Computed values

RuTiSr2O6 (P4/mmm) / DFT (PBE) / total magnetic moment per atom: 0.0 Bohr magnetons per atom
NiCo2Fe (P-6m2) / r2SCAN meta-GGA / total magnetic moment per atom: 1.7 Bohr magnetons per atom
WCr6Ba4O16 (Fmm2) / PBE+U / total magnetic moment per atom: 0.0 Bohr magnetons per atom
V3KF10 (P63mc) / PBE+U / total magnetic moment per atom: 0.4 Bohr magnetons per atom
TeCr3O8 (Pm) / DFT (PBE) / total magnetic moment per atom: 0.5 Bohr magnetons per atom
spinel cadmium chromium sulfide (Fd-3m), moments aligned ferromagnetically / DFT (PBE) / total magnetic moment per atom: 0.9 Bohr magnetons per atom [experiment: CdCr2S4 (spinel, Fd-3m): saturation moment per atom 0.843 μB]
NiK2GeO4 (Pc) / r2SCAN meta-GGA / total magnetic moment per atom: 0.2 Bohr magnetons per atom
Ni3Pd (P4/mmm) / LDA (VWN) / total magnetic moment per atom: 0.5 Bohr magnetons per atom [experiment: Ni0.75Pd0.25 (alloy, Fm-3m): saturation moment per atom 0.59 μB]
double perovskite FeCrBi2O6 / vdW-DF-cx (remark: not the ground state) / total magnetic moment per atom: 0.7 Bohr magnetons per atom
Hf3V2S2Se8 (P3m1), +2.4% uniaxial strain along [1-100] / PBE+D3(BJ) / total magnetic moment per atom: 0.1 Bohr magnetons per atom
NiMnO2 (C2/m) / DFT (PBEsol) / total magnetic moment per atom: 0.0 Bohr magnetons per atom
MnS2 (manganese disulfide) (Pa-3) / DFT-LDA / total magnetic moment per atom: 0.3 Bohr magnetons per atom
InScMn2O6 (P-3m1), spins alternating (0001) planes / DFT (PBEsol) / total magnetic moment per atom: 0.0 Bohr magnetons per atom
Sn2Fe3La (P6/mmm), (0001) biaxial strain, ε = +1.6% / RPBE / total magnetic moment per atom: 1.0 Bohr magnetons per atom
CoBr2 (cobalt bromide), freestanding sheet, uniaxial strain of +2.4% parallel to the shortest primitive vector, no Poisson relaxation / WC / total magnetic moment per atom: 1.0 Bohr magnetons per atom
VYO3 (Imma) / DFT (PBE) / total magnetic moment per atom: 0.4 Bohr magnetons per atom
face-centered cubic cobalt, +1.5% axial strain along [111] at fixed cross-section / PW91 / total magnetic moment per atom: 1.7 Bohr magnetons per atom [experiment: unstrained Co (close-packed cubic, Fm-3m): saturation moment per atom 1.7 μB]
Ni2PdCoFe4 (Amm2) / DFT (PBEsol) / total magnetic moment per atom: 1.7 Bohr magnetons per atom
Ba2FeNbO6 (BFN) (I4/mmm) / revTPSS / total magnetic moment per atom: 0.5 Bohr magnetons per atom
Ni2NBr (P-6m2), 10 GPa / DFT-LDA / total magnetic moment per atom: 0.0 Bohr magnetons per atom
hexagonal iron(II) telluride, relaxed from Pnma / DFT (PBEsol) / total magnetic moment per atom: 0.7 Bohr magnetons per atom
CdCl2-type nickel(II) chloride, (0001) biaxial strain, ε = -3% / r2SCAN+rVV10 / total magnetic moment per atom: 0.7 Bohr magnetons per atom
Ni3Co2Fe5 (P4/mmm) / DFT-LDA / total magnetic moment per atom: 1.8 Bohr magnetons per atom
CoAgAl2 (P4/mmm), -1% uniaxial strain along [001] / r2SCAN meta-GGA / total magnetic moment per atom: 0.2 Bohr magnetons per atom